DFT results

DFT (r2SCAN) predicts that LuPO4 (space group Cmcm) has an enthalpy of formation of -3.22 eV per atom. As measured, LuPO4 (I41/amd) has a formation enthalpy of -1956 kJ/mol (powder, 298.15 K, oxide-melt solution calorimetry).

r2SCAN+rVV10 gives Te₄S (space group P3₂21) an enthalpy of formation of 0.02 eV per atom.

r2SCAN+rVV10 predicts that ThPbSb (space group P4/nmm) has a bulk modulus K of 73 GPa.

r2SCAN+D4 predicts that Ge₂SeS (space group Pmn2₁) has a volume of 22.6 Å3/atom.

r2SCAN+rVV10 gives TlAgBi2SnSe2S3 (space group R3m) a crystallographic density D_x of 7.23 g/cm3, an energy above the convex hull of competing phases of 33 meV/atom and a cohesive energy (E_coh) of 3.29 eV per atom.

r2SCAN+rVV10 predicts that the Cs₂Si₂Te₂S₃(110) surface (space group P2₁3) has a surface energy per unit area of 0.20 J/m2.

hybrid DFT (HSE06) gives CuPt₃BS₅ (space group P222₁) a calculated VBM–CBM gap of 1.53 eV.

hybrid DFT (HSE06) gives Na₂MgNb₄O₈ (space group P2/m) a calculated VBM–CBM gap of 2.19 eV.

DFT (r2SCAN) predicts that ZrNb₂ (space group P6₃/mmc) has a relative spread of the superconducting gap over the Fermi surface (r2SCAN, with any SOC correction) of 46 %, a clean-limit λ_L (r2SCAN, SOC-corrected where applicable) of 76 nm, an intrinsic coherence length ξ_0 (r²SCAN, SOC-corrected where applicable) of 25 nm, a λ_ep⟨(ħω)²⟩ in r²SCAN, including any correction for spin–orbit coupling of 212 meV² and an ω_log of 13.1 meV.

G0W0 with the Wannier-Mott model (from r2SCAN) gives gallium(III) nitride (GaN) (remark: with the binding by the Wannier-Mott model) a calculated E_g^opt (G0W0+BSE) of 3.44 eV and a lowest zero-momentum exciton energy E_X (G0W0/BSE) of 3.44 eV. Measurements on it find a band gap of 3.4 eV (wurtzite, optical).

DFT (r2SCAN) predicts that the (11-20) surface of ReB3 (space group P-3m1) has a surface energy per unit area of 3.36 J/m2.

hybrid DFT (HSE06) gives gadolinium pyrosilicate (Gd₂Si₂O₇) (space group C2/m) a calculated min. direct gap of 6.39 eV.

DFT (r2SCAN) gives Sc₂Tc₂C₃ (space group C2/m) a net magnetization of 0.00 μB/atom.

DFT (r2SCAN) predicts that the Pb₂AlTaO₆(211) surface (space group Fm-3m) has a surface energy per unit area of 0.95 J/m2.

r2SCAN, with independent particles gives W₁₂Si₂₃Bi₄As (space group P4/nmm) (gap: HSE06, wavelength: 365, period: 100, width: 30, height: 150) an optical constant n of the film at a wavelength of 365 nm of 3.87 and an extinction coefficient κ of the film at a wavelength of 365 nm of 2.38.

hybrid DFT (HSE06) predicts that NaLiGa6Sn2P8 (space group P3m1) has a calculated VBM–CBM gap of 1.10 eV.

DFT (r2SCAN) predicts that ScSbSe (space group P4/nmm) has a net magnetization of 0.00 μB/atom.

r2SCAN+U predicts that Cu₃Pt₂O₅ (space group P4₂/m) has a crystallographic density D_x of 9.42 g/cm3.

r2SCAN+rVV10 predicts that NaBiSe₂ (space group P4₁2₁2) has a calculated VBM–CBM gap of 1.07 eV.

DFT (PBEsol) predicts that Sc₆C₂O₂N (space group C2/m) has a shear modulus G of 117 GPa and a modulus of elasticity in tension of 280 GPa.

r2SCAN+U predicts that W₅SbO₁₈(NO₂) (space group C2) has an enthalpy of formation of -1.83 eV per atom.

DFT (r2SCAN) predicts that MgIrB (space group P6₂22) has an enthalpy of formation of -0.50 eV per atom.

DFT (r2SCAN) predicts that the Ag₂Ge₂Sb₂Se₅S(100) surface (space group Pc) has a surface energy per unit area of 0.32 J/m2.

r2SCANh predicts that bismuth pyrotitanate (Bi₂Ti₂O₇) (space group P3₂) has a calculated min. direct gap of 3.76 eV, a calculated E_g (with SOC) of 3.61 eV, a crystallographic density D_x of 7.31 g/cm3 and an energy above the convex hull of competing phases of 23 meV/atom. As measured, Bi2Ti2O7 (pyrochlore, Fd-3m) has a band gap of 2.8 eV (approximate).